First-principles data

GGA-PBEsol gives SrSb₃ (No. 12) an atomic volume of 32.2 Å³/atom. HSE06 predicts that SnTe (Pnma) (-3% biaxial strain in the (100) plane, other dimensions held) has a calculated VBM–CBM gap of 0.00 eV. In experiments on unstrained SnTe (phase not stated), the band gap is 0.3 eV (4 K, approximate). rVV10 gives Bi₂Sb₂SeSTe₄ (No. 10) (remark: without LO-TO splitting) a highest-frequency Γ mode without LO–TO splitting of 167 cm⁻¹. GGA-PBEsol predicts that Hf₂TaAlC₄ (No. 47) has a N(E) within ~0.2 eV of EF of 0.125 states/eV per atom, a shear modulus (VRH average) of 175.2 GPa, a VRH-averaged elastic modulus E of 425.3 GPa, a νH of 0.214, a longitudinal sound velocity vl (polycrystalline) of 6.558 km/s and a polycrystalline shear wave velocity of 3.957 km/s. r²SCAN gives Sr₅CaAg₄Hg₂ (No. 12) a volumetric mass density of 6.180 g/cm3, an average nearest-neighbor distance of 3.303 angstrom, a lattice constant a of 10.96 angstrom, a b of 7.737 angstrom, a c of 8.756 angstrom and a ∠(a, c) of the conventional cell of 108.5 deg. PET-OMAD-S+D3(BJ) (machine-learned potential) predicts that Ga₄AlAs₃Sb₂ (No. 160) ((101̄0) plane strained biaxially by -1.2%) has an E(ε) − E(0) of 2.602 meV/atom and a half-trace of the in-plane stress tensor (compression negative) of -1.453 GPa. DD-RSH-CAM predicts that alpha-quartz germanium dioxide (No. 152) ((0001) plane strained biaxially by +3%) has a calculated direct gap Eg,dir of 8.058 eV. In experiments on unstrained GeO2 (hexagonal, quartz type, P3121), the band gap is 6.6 eV. GGA-PBEsol predicts that Ga2Sc2AlN5 (R3m) (at 12 GPa) has a softest optical mode frequency at q = 0 (negative if unstable) of 114.7 cm⁻¹, an average ε∞ of 8.931 and an orientationally averaged refractive index in the long-wavelength limit of 2.989. r²SCAN predicts that ScGaAl₂N₄ (No. 65) (+1.5% uniaxial strain parallel to [100]) (remark: without LO-TO splitting) has a highest-frequency Γ mode without LO–TO splitting of 757 cm⁻¹. HSE06 gives Cd₂GeO₄ (cadmium orthogermanate) (No. 12) a volumetric mass density of 7.272 g/cm3, an average nearest-neighbor distance of 1.966 angstrom, a lattice constant a of 10.71 angstrom, a b of 3.079 angstrom, a c of 5.637 angstrom and a ∠(a, c) of the conventional cell of 117.4 deg. In the lab, Cd2GeO4 (olivine, Pnma) shows a density of 6.4 g/cm³ (direct density measurement). GGA-PBEsol predicts that AgCo₂BO₄ (No. 121) (remark: not the ground state) has an E_form of -1.06 eV per atom. HSE06 predicts that Ca₅VO₆ (No. 12) (-1% uniaxial strain parallel to [010]) (remark: not the ground state; without LO-TO splitting) has a highest-frequency Γ mode without LO–TO splitting of 500 cm⁻¹. MACE-MPA-0 (machine-learned potential) gives K2NiF4-type dicalcium silicate ((100) plane strained biaxially by +3%) an E(ε) − E(0) of 17.30 meV/atom and a half-trace of the in-plane stress tensor (compression negative) of 7.876 GPa. RPA@r²SCAN predicts that CuPdP (F-43m) has an E_form of -0.16 eV per atom. GGA-PBEsol predicts that Sc₃TiSn₂N₂ (No. 156) has a stiffness matrix element C33 of 249.1 GPa, a stiffness matrix element C44 of 81.40 GPa, a νH of 0.228, a longitudinal sound velocity vl (polycrystalline) of 6.367 km/s, a polycrystalline shear wave velocity of 3.781 km/s and a θD from elastic constants of 496.3 K. PET-MAD-S 1.6 (machine-learned potential) gives Zn₂SnSiN₄ (No. 82) an atomic volume of 11.8 Å³/atom. HSE06 predicts that BaPbW₂O₈ (No. 119) has a calculated direct gap Eg,dir of 5.952 eV. HSE06 gives SrMgGa₂Al (No. 119) a calculated VBM–CBM gap of 0.00 eV. r²SCAN gives AgZn2AlO4 (I-42m) an E_form of -1.85 eV per atom. r²SCAN gives BaPt2Cu4 (I4/mmm) a volumetric mass density of 11.40 g/cm3, an average nearest-neighbor distance of 2.579 angstrom, a lattice constant a of 6.466 angstrom, a c of 5.445 angstrom and a mean distance d_avg of the 11 nearest atoms from the Cu site of 2.813 angstrom. HSE06 gives In₂Te (No. 166) (at 2 GPa) a N(E) within ~0.2 eV of EF of 0.332 states/eV per atom. GGA-PBEsol gives MoRu₂Cu (No. 123) a bulk elastic modulus of 277 GPa. rev-vdW-DF2 predicts that 1T-niobium disulfide has a N(E) within ~0.4 eV of EF of 0.528 states/eV per atom. GGA-PBEsol predicts that Sr2AlTaO6 (I4/m) has an E_form of -3.17 eV per atom. LDA predicts that B8 aluminum arsenide (+2% uniaxial strain parallel to [0001]) (remark: without LO-TO splitting) has a highest-frequency Γ mode without LO–TO splitting of 357 cm⁻¹. In experiments on unstrained AlAs (zinc blende, F-43m), the highest zone-centre phonon is 363 cm⁻¹ (Raman). SevenNet-0+D3(BJ) (machine-learned potential) gives zincblende beryllium sulfide (No. 216) ((110) plane strained biaxially by +0.75%) an E(ε) − E(0) of 0.961 meV/atom and a half-trace of the in-plane stress tensor (compression negative) of 1.462 GPa. HSE06 gives HfSn2C3 (P3m1) an atomic volume of 15.9 Å³/atom. LDA gives InP (indium phosphide) (remark: without LO-TO splitting) a highest-frequency Γ mode without LO–TO splitting of 307 cm⁻¹. In the lab, InP (F-43m) shows a highest zone-centre phonon of 306.9 cm⁻¹ (zinc blende (B3), confocal micro-Raman). N12 predicts that PbV2O6 (C222) has a calculated VBM–CBM gap of 2.17 eV. When PbV2O6 (Pnma) is measured, the band gap is 2.6 eV. r²SCAN+D4 gives Ga₃PO₇ (No. 160) an atomic volume of 11.0 Å³/atom. Experimentally, it has a volume of 10.98 Å³/atom (293 K, diffraction). HSE06 predicts that SnSi7 (R3) (+3% biaxial strain in the (0001) plane) has an atomic volume of 20.3 Å³/atom. LDA predicts that Rb₂PbSe₂O₈ (No. 166) has a softest optical mode frequency at q = 0 (negative if unstable) of -29.66 cm⁻¹.